Task: estimate the B3LYP result for a neutral vacancy on the O sublattice in BiNbO4 (space group I4_1/a) (simulation box of 24 atoms).
Answer: calculated widest DOS gap near the Fermi level E_F 2.505 eV and calculated electronic gap between occupied and empty levels 2.505 eV
As measured, undoped BiNbO4 (phase not stated) has a band gap of 2.6 eV.

Task: estimate the r²SCAN result for a neutral vacancy on the Rb sublattice (site 2 of 2) in Rb2Li4SbBi (space group Pmm2) (simulation box of 32 atoms).
Answer: calculated widest DOS gap near the Fermi level E_F 1.047 eV and calculated electronic gap between occupied and empty levels 0.000 eV

Q: What does GGA-PBEsol give for BaScAuS3 (space group Cmcm)?
A: The calculated widest DOS gap near the Fermi level E_F is 1.082 eV and the calculated electronic gap between occupied and empty levels is 1.082 eV.

Q: What does r²SCAN+D3(BJ) give for an As dopant on an O site (next to 2 Nb) in R-Nb2O5 (on 1 of 30 sublattice sites)?
A: The calculated widest DOS gap near the Fermi level E_F is 1.133 eV and the calculated electronic gap between occupied and empty levels is 0.000 eV.
When undoped Nb2O5 (amorphous) is measured, the band gap is 3.4 eV.

Task: estimate the SCAN+rVV10 result for ZnMoO4 (space group P2/c).
Answer: calculated widest DOS gap near the Fermi level E_F 2.657 eV and calculated electronic gap between occupied and empty levels 2.657 eV
When it is measured, the band gap is 3.22 eV (wolframite).

Task: estimate the optB88-vdW result for a neutral vacancy on the Ag sublattice in AgCu2VSe4 (space group P-42m) (simulation box of 32 atoms).
Answer: calculated widest DOS gap near the Fermi level E_F 0.751 eV and calculated electronic gap between occupied and empty levels 0.000 eV

Q: What does r²SCAN give for a neutral As vacancy in K3BiAs6Se12 (space group P-3) (44-atom cell)?
A: The calculated widest DOS gap near the Fermi level E_F is 0.576 eV and the calculated electronic gap between occupied and empty levels is 0.576 eV.

Task: estimate the HSE result for an Al dopant on a Sn site in Mg3CdSn2O8 (space group C2/m) (on 1 of 4 sublattice sites).
Answer: calculated widest DOS gap near the Fermi level E_F 2.387 eV, calculated electronic gap between occupied and empty levels 0.642 eV, net spin magnetic moment per cell 1 Bohr magnetons and largest on-site spin moment 0.252 Bohr magnetons

Task: estimate the PBEsol0 result for a B dopant on a C site in MgCN2 (space group P6_3/mmc) (x_B = 12.5%).
Answer: calculated widest DOS gap near the Fermi level E_F 4.384 eV, calculated electronic gap between occupied and empty levels 0.000 eV, net spin magnetic moment per cell 1 Bohr magnetons and largest on-site spin moment 0.202 Bohr magnetons

Q: What does HSE give for CuBSSe (space group Cc)?
A: The calculated widest DOS gap near the Fermi level E_F is 2.400 eV and the calculated electronic gap between occupied and empty levels is 2.400 eV.

Q: What does RS-DDH give for NaScP2S6 (space group Fdd2)?
A: The calculated widest DOS gap near the Fermi level E_F is 4.563 eV and the calculated electronic gap between occupied and empty levels is 4.563 eV.

Task: estimate the HSE result for a neutral Al-on-Li antisite in Li2InAlSe4 (space group I-42m) (simulation box of 40 atoms).
Answer: calculated widest DOS gap near the Fermi level E_F 2.265 eV and calculated electronic gap between occupied and empty levels 0.000 eV

Q: What does SCAN+rVV10 give for a neutral vacancy on the Al sublattice (site 2 of 4) in Al7P6As (space group Imm2) (simulation box of 28 atoms) (remark: doubtful: the moment doesn't fit the electron count, so bands are partly filled on this k-mesh)?
A: The calculated widest DOS gap near the Fermi level E_F is 1.101 eV and the calculated electronic gap between occupied and empty levels is 0.000 eV.

Q: What does evGW@r²SCAN give for a Pt dopant on an Ag site (site 1 of 2) in Ag2SiS3 (space group Cc) (on 1 of 12 sublattice sites) (remark: doubtful)?
A: The calculated widest DOS gap near the Fermi level E_F is 1.379 eV and the calculated electronic gap between occupied and empty levels is 1.379 eV.

Q: What does r²SCAN give for a neutral vacancy on the Mn sublattice in AgMnO2 (space group C2/m) (simulation box of 36 atoms) (remark: not the ground state)?
A: The calculated widest DOS gap near the Fermi level E_F is 0.217 eV and the calculated electronic gap between occupied and empty levels is 0.000 eV.
Experiment gives undoped AgMnO2 (C2/m) a band gap of 1.43 eV (powder, indirect optical transition).

Q: What does HSE06+D3(BJ) give for a Cu dopant on a Se site (site 1 of 2) in β-SeO2 (on 1 of 16 sublattice sites) (remark: doubtful: the cell's symmetry or starting geometry may have kept it from a lower structure)?
A: The calculated widest DOS gap near the Fermi level E_F is 2.054 eV, the calculated electronic gap between occupied and empty levels is 2.054 eV, the net spin magnetic moment per cell is 3 Bohr magnetons and the largest on-site spin moment is 1.089 Bohr magnetons.